Calculated properties

compound, space group, case, method, remark, result, lab value
ordered Sn1.5Ge1.5N4, C2, +0.5% uniaxial deformation along [100], PET-OMAD-S (machine-learned potential), -, volume 13.0 Å³/atom, -
Zn2CdS2Se, P3m1, (0001) plane strained biaxially by -2.4%, mBJ, -, hole mass (harmonic mean over directions) 0.547 m_e, -
B2NP, Pmm2, -, r2SCAN+D3(BJ), -, mean electron mass 0.53 m_e, -
perovskite CdCsF3, -, -, PBEsol, without LO-TO splitting, top optical phonon 375 cm-1, -
YRh3C, Pm-3m, -, PBE0, -, calculated band gap 0.00 eV, -
MnWSb2, P-3m1, at 1.5 GPa, LAK, -, net moment 0.41 μB/atom, -
SnZnO2, P4mm, -, PBE+D3(BJ), without LO-TO splitting, top optical phonon 518 cm-1, -
Pb2SiN2Cl2, C2/m, at a pressure of 2 GPa, r2SCAN, -, volume 19.9 Å³/atom, -
Mo2WNbS8, Pmm2, (010) plane strained biaxially by -1%, r2SCAN+D3(BJ), -, lattice constant a 3.179 Å; lattice constant b 12.24 Å; lattice constant c 5.514 Å; density 5.612 g/cm³; mean distance to the nearest neighbour 2.403 Å; shortest distance from S to its first shell of neighbours 2.394 Å, -
MgS2, R-3m, sheared by +3% between the [0001] and [1-100] axes, PBE, -, calculated smallest direct gap 1.074 eV, -
HgCePd, P-62m, -, PBEsol, -, energy of formation -0.61 eV/atom, -
Ru9Mo, P-6m2, (0001) plane strained biaxially by -1.5%, r2SCAN, doubtful, energy relative to the unstrained cell 13.83 meV/atom, -
ordered TiSi0.5Ge0.5, C2/m, sheared by +3.6% between the [001] and [010] axes, r2SCAN, -, density of states within about 0.2 eV of the Fermi level 0.531 states/eV per atom; mean Fermi velocity 3.760 10⁵ m/s; energy relative to the unstrained cell 3.385 meV/atom; shear stress 1.991 GPa, -
Ga6P5As, Pmm2, -, HSE06@PBE, -, calculated band gap 2.08 eV, -
W2PtNi, Pmmm, -, r2SCAN, without LO-TO splitting, top optical phonon 222 cm-1, -
In2Cu, C2/m, -, PBEsol, -, energy of formation 0.09 eV/atom, -
BP, P-6m2, -, rev-vdW-DF2, -, lattice constant a 3.210 Å; lattice constant c 7.156 Å; density 2.173 g/cm³; mean distance to the nearest neighbour 1.853 Å; shortest distance from B to its first shell of neighbours 1.853 Å; longest distance from B to its first shell of neighbours 1.853 Å, "BP (cubic, F-43m): density = 2.9 g/cm³ (298 K)"
CuCo, R-3m, +1.5% axial strain along [11-20] at fixed cross-section, MEAM (force field), -, "energy relative to the unstrained cell 2.332 meV/atom; uniaxial stress, positive in tension 4.187 GPa", -
PdIrTi2Si4, Pm, -, r2SCAN+rVV10, -, density of states within about 0.2 eV of the Fermi level 0.395 states/eV per atom, -
GeSi2, C2/m, +1.5% uniaxial deformation along [100], r2SCAN, -, hole mass (harmonic mean over directions) 0.191 m_e, -
ReTaW2S8, P-6m2, -, PBE+D3(BJ), -, density of states within about 0.4 eV of the Fermi level 0.365 states/eV per atom; spin polarisation near the Fermi level 13.17 %; largest spin moment on one atom 0.389 μB, -
RbCsSCl6, P4/nmm, -, LDA, doubtful: it includes the strain energy of another functional's geometry, energy of formation -1.30 eV/atom, -
InAgPdMn, F-43m, -, PBEsol, -, net moment 1.01 μB/atom, -
L12 GaFe3, Pm-3m, -, PBEsol, -, lattice constant a 3.618 Å; density 8.319 g/cm³; mean distance to the nearest neighbour 2.558 Å; shortest distance from Ga to its first shell of neighbours 2.558 Å; longest distance from Ga to its first shell of neighbours 2.558 Å, a = 3.679 Å (diffraction)